Computed values

rhombohedral Al6 Ba6 Ca2 O18 Sr1 (space group R-3m, no. 166) | DFT-r2SCAN | calculated energy band gap: 4.37 eV
cubic ordered In0.5Ga0.5F3 (space group Pn-3, no. 201) | DD-r2SCANH with spin-orbit coupling | calculated energy band gap: 10.74 eV
RhTa5O14 (space group P2/c) | DFT-HSE06 | calculated energy band gap: 2.89 eV
trigonal phosphoryl fluoride (space group P-3m1, no. 164) | DFT-HSE06 | calculated energy band gap: 8.04 eV
orthorhombic ordered Cd0.5Zn0.5Sb2 (space group F222, no. 22) | DFT-HSE06 | calculated energy band gap: 0.35 eV
Mg5ZrTa2N8 (space group C2/m) | DFT-HSE06 | calculated energy band gap: 1.47 eV
monoclinic Al2 Be1 O6 Si1 (space group P21/c, no. 14) | DFT-HSE06 | calculated energy band gap: 6.95 eV
tetragonal Ca1 La2 Se4 (space group I-42d, no. 122) | HSEsol | calculated energy band gap: 2.44 eV
orthorhombic Cs3 Cu1 Ge1 Te4 (space group P212121, no. 19) | DFT-HSE06 | calculated energy band gap: 1.61 eV
Zn2AuInTe4 (space group I-4) | DFT-HSE06 | calculated energy band gap: 1.00 eV
orthorhombic germanium nitride (space group Pmn21, no. 31) | DFT-HSE06 | calculated energy band gap: 3.10 eV
cubic Dy6 Er1 S8 (space group Fm-3m, no. 225) | DFT-r2SCAN (remark: 4f levels left out) | calculated energy band gap: 0.00 eV
orthorhombic Al1 O6 Y3 (space group Cmc21, no. 36) | DFT-HSE06 | calculated energy band gap: 6.08 eV
C14 TiMn2 | DFT-r2SCAN | calculated energy band gap: 0.00 eV
monoclinic Ag1 Ba6 Li2 N12 Re3 (space group P21/m, no. 11) | DFT-r2SCAN | calculated energy band gap: 1.75 eV
cubic F1 Tb1 Te1 (space group P213, no. 198) | DD-r2SCANH (remark: 4f levels left out) | calculated energy band gap: 3.76 eV
rhombohedral cesium iodate (space group R3m, no. 160) | G0W0 with spin-orbit coupling | calculated energy band gap: 5.33 eV; vs experiment: band gap = 4.2 eV (powder)
triclinic Hg1 S2 Tl2 (space group P-1, no. 2) | DFT-HSE06 | calculated energy band gap: 1.39 eV
cubic sodium hexafluorovanadate(III) (space group Ia-3, no. 206) | DFT-HSE06 | calculated energy band gap: 3.65 eV
orthorhombic Ca10 F16 Se3 (space group Pmm2, no. 25) | DFT-HSE06 | calculated energy band gap: 2.37 eV
monoclinic Ag1 O6 V1 W1 (space group Cc, no. 9) | DD-r2SCANH with spin-orbit coupling | calculated energy band gap: 3.49 eV
rhombohedral Ba1 Mg4 Sb2 Sn1 (space group R-3m, no. 166) | DFT-HSE06 | calculated energy band gap: 0.69 eV
rhombohedral Li2 Pb2 Te3 (space group R-3m, no. 166) | HSE06+D3 | calculated energy band gap: 1.61 eV
orthorhombic As1 Rh1 Se1 (space group Pbca, no. 61) | DFT-HSE06 | calculated energy band gap: 1.31 eV